Simulation summary

According to DFT (PBEsol), the neutral lanthanum self-interstitial (La_i) in ZnLa2Ca in No. 123 (32-atom cell) has a N(E) within ~0.4 eV of EF of 1.210 states/eV per atom.
At the DFT (r2SCAN) level, a (101)-oriented surface of Pd2NbZr3 in No. 123 (12.7 Å film) shows an average nearest-neighbor distance of 2.835 angstrom, a film thickness (nucleus to nucleus) of 11.41 angstrom and a separation of the closest pair of atoms of 2.721 angstrom.
At the PBEsol+DMFT level, CoIrGe2 in No. 225 shows a maximum dynamically screened moment of a d shell in the paramagnetic state of 0.894 Bohr magnetons, a largest instantaneous d-shell moment m_inst of 1.539 Bohr magnetons and an effective mass enhancement of 2.343.
According to DFT (PBEsol), the (100) surface of FrAgF5 in C2/m (4.4 Å film) has a surface formation energy of 0.07 J/m^2.
According to DFT (PBEsol), HfMgO3 in No. 148 (remark: doubtful) has a hole effective mass mh* harmonically averaged over directions of 2.102 m_e.
According to PBEsol+DMFT, Rh4Ir3Co3La2 in No. 44 has a maximum dynamically screened moment of a d shell in the paramagnetic state of 1.022 Bohr magnetons, a largest instantaneous d-shell moment m_inst of 1.694 Bohr magnetons and an effective mass enhancement of 1.882.
According to DFT (PBEsol), a (110) film of K2CuO2 (about 11 Å thick (on the ordered crystal's own axes)) has a WF of 3.67 eV.
At the DFT (r2SCAN) level, a (010)-oriented surface of NbHfN2 in No. 57 (10.5 Å film) shows a N(E) within ~0.2 eV of EF of 0.329 states/eV per atom.
At the DFT (r2SCAN) level, a (100)-oriented surface of ordered Mg0.4Cd0.6Te in No. 5 (10.2 Å film) shows a theoretical minimum direct energy gap of 1.573 eV. As measured, Mg0.4Cd0.6Te (alloy, F-43m) has a band gap of 2.35 eV (film, 5 K).
According to SevenNet-l3i5 (machine-learned potential), oxygen on the carbon site (O_C) (site 1 of 2) in TiNb2C3 in No. 12 (1 in 18) has an energy of substitution of -2.24 eV.
According to GAM, a neutral Co-on-Cu antisite (next to 4 Co, 4 Cu and 4 Pt) in Co3Pt2Cu3 in Pmmm (32-atom cell, from the pure elements) (remark: doubtful: it includes the strain energy of another functional's geometry) has a defect formation enthalpy ΔHf of -0.09 eV.
At the DFT (PBEsol) level, magnesium on the silver site (Mg_Ag) in Cu2AgCo2 in No. 166 (1 in 7) shows a N(E) within ~0.4 eV of EF of 0.633 states/eV per atom, a near-EF spin polarization of -49.11 % and a max. atomic spin moment ms of 1.661 Bohr magnetons.
According to HSE12, Sr2SbBr in No. 166 has a me* of 0.28 m_e.
At the HISS level, a (110)-oriented surface of BiZrHf in No. 107 (13.2 Å film) shows a WF of 3.85 eV.
At the DFT-LDA level, copper on the zinc site (Cu_Zn) in Zn4B6O13 in No. 217 (1 in 8) shows a M_tot per cell of 1 Bohr magnetons and a max. atomic spin moment ms of 0.634 Bohr magnetons.
According to TM, a (110)-oriented surface of PtLaAs in No. 109 (5.9 Å film) has an ionization potential (IP) of 3.62 eV.
At the hybrid DFT (HSE06) level, a (100)-oriented surface of Pd5Co in No. 65 (3.8 Å film) shows a theoretical band gap of 0.00 eV.
According to DFT (PBEsol), the neutral selenium vacancy (V_Se) (4-fold site) in MnTa2Se4 in No. 2 (28-atom cell) has a mean outward relaxation of the nearest neighbours around the defect of -0.043 angstrom and a largest host-atom relaxation distance of 0.091 angstrom.
According to TASK, As substituting for Ge in MgAu6Ge in P4/mmm (1 in 4) has a N(E) within ~0.4 eV of EF of 0.290 states/eV per atom.
According to DFT (r2SCAN), a (101)-oriented surface of PdRh5 in No. 123 (10.4 Å film) has a N(E) within ~0.2 eV of EF of 1.501 states/eV per atom.
According to PET-MAD-S 1.6 (machine-learned potential), BaIn4Sb2 in C2/m has a volume per atom of 31.2 A^3/atom.
According to hybrid DFT (HSE06), a (111)-oriented surface of In2Ni6C in No. 225 (17.3 Å film) has a theoretical band gap of 0.00 eV.
According to MS1, a (101)-oriented surface of Ru3WSi2 in No. 123 (11.0 Å film) has a WF of 4.34 eV.
At the DFT (r2SCAN) level, a (110)-oriented surface of IrV2Ti2 in No. 139 (8.6 Å film) shows an average nearest-neighbor distance of 2.512 angstrom, a film thickness (nucleus to nucleus) of 6.602 angstrom and a separation of the closest pair of atoms of 2.376 angstrom.
At the MACE-MPA-0 (machine-learned potential) level, a neutral Ag vacancy (site 2 of 2) in Ag4Al3 in R3 (28-atom cell, Ag-rich) shows a defect formation enthalpy ΔHf of 0.59 eV.
At the DFT (PBEsol) level, a neutral indium-on-phosphorus antisite (In_P) (next to 4 In) in AlIn6P2As5 in No. 8 (42-atom cell) (remark: doubtful: the moment doesn't fit the electron count, so bands are partly filled on this k-mesh) shows a M_tot per cell of 0.781 Bohr magnetons and a max. atomic spin moment ms of 0.089 Bohr magnetons.
According to DFT (PBEsol), ordered Ga2Si0.5Ge0.5O in No. 5 has a N(E) within ~0.4 eV of EF of 0.113 states/eV per atom and a mixing enthalpy with respect to I-42d Ga2SiO and I-42d Ga2GeO of 0.409 meV per atom.
According to TM, a (001) slab of Ir2Mo (about 11 Å thick ({0001} on the underlying hexagonal axes)) has a WF of 5.06 eV.
According to DFT (PBEsol), a (11-20)-oriented surface of AlScY2O6 in No. 148 (8.2 Å film) has an EA of 2.40 eV.
According to HISS, Sn4IrRuCa2 in No. 38 has a N(E) within ~0.4 eV of EF of 0.335 states/eV per atom.
At the EV93 level, a (10-10)-oriented surface of Sc2SbSe in No. 166 (10.2 Å film) shows a N(E) within ~0.2 eV of EF of 0.637 states/eV per atom.
According to hybrid DFT (HSE06), the (110) surface of RuPt in P4/nmm (7.6 Å film) has a theoretical band gap of 0.00 eV.